Simulation summary

- antiperovskite Sr3NSb (space group Pm-3m, No. 221), at 2 GPa: HSE06@PBE calculated VBM–CBM gap 1.09 eV; vs lab value: Sr3NSb (Pm-3m) at ambient pressure: band gap 1.15 eV (powder, diffuse reflectance)
- ordered Mg0.5Zn0.5O (space group P-4m2, No. 115): HSE06@PBE calculated VBM–CBM gap 3.74 eV; vs lab value: Mg0.5Zn0.5O (alloy): band gap 4.5 eV (film, metastable solid solution)
- alpha-beryllium sulphate, +2% biaxial strain in the (001) plane, other dimensions held: GGA-PBE calculated VBM–CBM gap 6.97 eV
- cubic barium fluoride, at 12 GPa: GW (G₀W₀@LDA) calculated VBM–CBM gap 10.49 eV; vs lab value: BaF2 (Fm-3m) at ambient pressure: band gap 10.59 eV
- Ga2BP3 (space group P3m1, No. 156): GW (G₀W₀@PBE) calculated VBM–CBM gap 1.54 eV
- rock-salt LiBr (space group Fm-3m), at 5 GPa: HSE calculated VBM–CBM gap 6.81 eV; vs lab value: LiBr (Fm-3m) at ambient pressure: band gap 7.9 eV
- InBNSb (space group R3m, No. 160): HSE calculated VBM–CBM gap 0.00 eV
- alpha-GeTe (space group R3m): B3LYP calculated VBM–CBM gap 1.31 eV; vs lab value: optical gap 0.8 eV (crystalline, approximate absorption edge, probably Burstein-shifted above the true gap)
- NaAu2 (space group Fd-3m): r²SCAN calculated VBM–CBM gap 0.00 eV
- calcite calcium carbonate (space group R-3c, No. 167), at 10 GPa: GGA-PBE calculated VBM–CBM gap 5.20 eV
- zinc-blende cadmium telluride (space group F-43m, No. 216): DFT-LDA calculated VBM–CBM gap 0.68 eV; vs lab value: band gap 1.5 eV (bulk)
- NiAs-type PtSn (space group P63/mmc), at 4 GPa: LAK calculated VBM–CBM gap 0.00 eV; vs lab value: PtSn (B8_1, P63/mmc) at ambient pressure: band gap 0 eV (a metal, no gap)
- sodium telluride (Na2Te) (space group Fm-3m, No. 225): PBEsol+D3(BJ) calculated VBM–CBM gap 2.18 eV
- Ru2GeSi (space group Fm-3m): GGA-PBE calculated VBM–CBM gap 0.00 eV; vs lab value: RuSi0.5Ge0.5 (alloy, P213): band gap 0.2 eV (electrical transport)
- CaCd2As2 (space group P-3m1, No. 164), on the lattice of CaCd2P2: TASK calculated VBM–CBM gap 1.66 eV
- vanadium diboride (VB2) (space group R-3m, No. 166), on the lattice of MoB2: HSE calculated VBM–CBM gap 0.00 eV; vs lab value: unstrained VB2 (P6/mmm): band gap 0 eV (a metal, no gap)
- MoRuCo2 (space group P4/mmm): GGA-PBEsol calculated VBM–CBM gap 0.00 eV
- tetragonal cesium superoxide: PBE+D3 calculated VBM–CBM gap 0.00 eV
- zinc-blende ZnS, +1.6% biaxial strain in the (001) plane: GW (G₀W₀@PBE) calculated VBM–CBM gap 3.24 eV; vs lab value: unstrained ZnS (β, F-43m): band gap 3.6 eV (0 K)
- NaNCO (space group R3m, No. 160): HSE06@PBE calculated VBM–CBM gap 5.95 eV
- B2NP (space group Cm, No. 8), -1.5% uniaxial strain along [010]: DFT-LDA calculated VBM–CBM gap 0.00 eV
- CdO (space group Fm-3m), +1.5% biaxial strain in the (111) plane: PBE+D3(BJ) calculated VBM–CBM gap 0.00 eV; vs lab value: unstrained CdO (Fm-3m): optical gap 2.5 eV
- rosiaite (lead metaantimonate), +2% biaxial strain in the (0001) plane, other dimensions held: HSE06@PBE calculated VBM–CBM gap 2.87 eV; vs lab value: unstrained PbSb2O6 (P-31m): band gap 3.54 eV (powder, UV-vis diffuse reflectance)
- iron diarsenide (FeAs2) (space group Pnnm, No. 58), +1.5% uniaxial strain along [100]: GW (G₀W₀@PBEsol) calculated VBM–CBM gap 0.41 eV; vs lab value: unstrained FeAs2 (marcasite/loellingite type, Pnnm): band gap 0.22 eV (thermal gap, from slope Eg/2kT, intrinsic above 170 K, resistivity vs temperature)
- akimotoite (magnesium metasilicate), at 3 GPa: GLLB-SC calculated VBM–CBM gap 10.02 eV; vs lab value: MgSiO3 (enstatite, Pbca) at ambient pressure: band gap 8.8 eV (300 K, normal-incidence specular reflectance)
- ordered GaP0.5As0.5 (space group P3m1, No. 156): HSE03 calculated VBM–CBM gap 1.50 eV; vs lab value: GaP0.5As0.5 (alloy, F-43m): band gap 2.0 eV (300 K)
- ordered Ta0.5Nb0.5C (space group P-3m1, No. 164): r²SCAN calculated VBM–CBM gap 0.00 eV
- barium metal (Ba) (space group Im-3m, No. 229), at 3 GPa: revPBE calculated VBM–CBM gap 0.00 eV; vs lab value: Ba (bcc, Im-3m) at ambient pressure: band gap 0 eV (a metal, no gap)
- ordered Ge0.25Si0.75 (space group P-4m2, No. 115), +1.5% shear strain between [110] and [001]: HSE calculated VBM–CBM gap 0.98 eV
- MgPtSb (space group F-43m, No. 216), on the lattice of MgAgSb: DFT-LDA calculated VBM–CBM gap 0.00 eV
- zinc-blende silicon carbide, -1% uniaxial strain along [110]: GW (G₀W₀@PBE) calculated VBM–CBM gap 2.12 eV; vs lab value: unstrained SiC (β, sphalerite, F-43m): band gap 2.3 eV (298 K)
- B2AsSb (space group R3m, No. 160), +3% biaxial strain in the (11-20) plane: GGA-PBEsol calculated VBM–CBM gap 0.35 eV